Calculated properties

ordered Mg0.75Hg0.25S (Pmn21), I_S center (site 1 of 3), on 1 of 16 sublattice sites | hybrid DFT (HSE06) | calculated widest gap near the Fermi level 2.490 eV | calculated gap between filled and empty levels 0.000 eV
Ba2WO5 (Pnma), Pt_W center, on 1 of 4 sublattice sites | DFT (r2SCAN) | calculated widest gap near the Fermi level 2.327 eV | calculated gap between filled and empty levels 0.000 eV [measured: undoped Ba2WO5 (Pnma): band gap = 3.9 eV (powder, UV-vis diffuse reflectance)]